Computed values

Within r2SCAN+rVV10, an orthorhombic Cs<sub>2</sub>InAsTe(010) slab [Ima2] is found to have a surface energy σ of 0.19 J m⁻².

Within r2SCAN meta-GGA, rhombohedral CuBe [R-3m] is found to have a calculated electronic band gap of 0.00 eV.

Within r2SCAN+rVV10, an orthorhombic CrO<sub>3</sub>(201) slab [Pnma] (treated as non-magnetic) is found to have a surface energy σ of 0.23 J m⁻².

Within Boltzmann equation in r2SCAN, monoclinic AcTaO<sub>4</sub> [P2<sub>1</sub>/c] (temperature: 300) is found to have a r2SCAN direction-averaged lattice thermal conductivity κ<sub>L</sub> at 300 K of 1.25 W/(m·K), a r2SCAN BTE phonon thermal conductivity κ<sub>ph</sub> in the direction of poorest heat conduction at 300 K of 1.07 W/(m·K), a r2SCAN Boltzmann-transport lattice thermal conductivity anisotropy (highest/lowest direction) at 300 K of 1.28, an average frequency-normalised phonon broadening at 300 K at the r2SCAN level of 3.5 % and an off-diagonal share of the lattice thermal conductivity at 300 K from r2SCAN Boltzmann transport of 43.00 %.

Within r2SCAN meta-GGA, the (100) surface of Sr2Ga2O5 [Pbca] is found to have a valence band maximum below the vacuum level of 4.87 eV.

TiPt6Sn [P4/mmm] was studied in r2SCAN meta-GGA, where its α²F-weighted log-average phonon energy from r2SCAN equals 10.2 meV and its λ⟨ω²⟩ (r2SCAN) equals 31 meV².

Within r2SCAN meta-GGA, CoHf2NbS6 [R-3] is found to have a net spin moment of 0.00 μ_B/atom.

Within r2SCANh, of the electrons alone, at long wavelengths, Hg<sub>2</sub>Ta<sub>2</sub>O<sub>7</sub> pyrochlore is found to have an optical birefringence of 0.000 and a RI of 2.371.

Ta5Re4Ni [P4/m] (gap: HSE06, wavelength: 365, period: 100, width: 30, height: 150) was studied in Meep, on r2SCAN, where its wire-grid polarizer extinction ratio at 365 nm equals 44.4 dB and its wire-grid polarizer transmittance at 365 nm equals 62 %.

a trigonal LiCr(TeO<sub>3</sub>)<sub>2</sub>(0001) slab [P3] was studied in r2SCAN+U (remark: may be polar), where its surface energy σ equals 0.84 J m⁻².

LiAlW4Si7N16 [R-3m] was studied in HSE06 hybrid DFT, where its calculated band gap with SOC equals 2.41 eV.

Within revTPSS, orthorhombic PbBrF [Pnma] is found to have a net spin moment of 0.00 μ_B/atom.

Within DD-RSH-CAM with spin-orbit coupling, hexagonal TaO<sub>2</sub>Br [P6/mmm] is found to have a calculated DD-RSH-CAM minimum direct gap minus fundamental gap of 0.00 eV.

Within r2SCAN meta-GGA, laurite (RuS<sub>2</sub>) is found to have a volume of 14.9 Å3/atom. Experimentally, RuS2 (Pa-3) has a volume of 14.72 Å³/atom (diffraction).

rhombohedral Co<sub>2</sub>Be<sub>9</sub>B [R3m] was studied in linear response in r2SCAN, where its r2SCAN electron-phonon coupling strength equals 0.27.

Within r2SCAN meta-GGA, Zr5NCl3 [P-3m1] is found to have an E<sub>f</sub> of -1.44 eV atom⁻¹.

Within r2SCAN meta-GGA, rhombohedral Sr<sub>3</sub>SnS<sub>4</sub> [R3m] is found to have a net spin moment of 0.00 μ_B/atom.

monoclinic Zn<sub>2</sub>HfSnN<sub>4</sub> [Pc] was studied in DFT (PBEsol), where its crystallographic density D<sub>x</sub> equals 7.55 g cm⁻³ and its decomposition energy ΔE<sub>d</sub> (compound minus competing phases) equals 51 meV per atom.

trigonal ZnBe<sub>31</sub>O<sub>32</sub> [P3m1] was studied in r2SCAN meta-GGA, where its E<sub>f</sub> equals -2.91 eV atom⁻¹.

Within r2SCAN+U, a trirutile NiSb<sub>2</sub>O<sub>6</sub>(101) slab is found to have a surface energy σ of 1.59 J m⁻².

Within r2SCAN+rVV10, a monoclinic KAl<sub>2</sub>GeAs(11-1) slab [P2/m] is found to have a valence band maximum below the vacuum level of 3.68 eV.

Within r2SCAN meta-GGA, hexagonal GaAl<sub>5</sub> [P6<sub>3</sub>/mmc] is found to have an E<sub>f</sub> of 0.03 eV atom⁻¹.

Within r2SCAN meta-GGA, an orthorhombic K<sub>2</sub>TiMoN<sub>4</sub>(012) slab [Pca2<sub>1</sub>] (remark: may be polar) is found to have a surface energy σ of 1.13 J m⁻².

Within r2SCAN, with independent particles, orthorhombic W<sub>5</sub>Mo<sub>4</sub>Re<sub>3</sub>C<sub>12</sub> [Amm2] is found to have an optical constant k of the film at 365 nm of 2.47 and a thin-film refractive index (n) at λ = 365 nm of 4.02.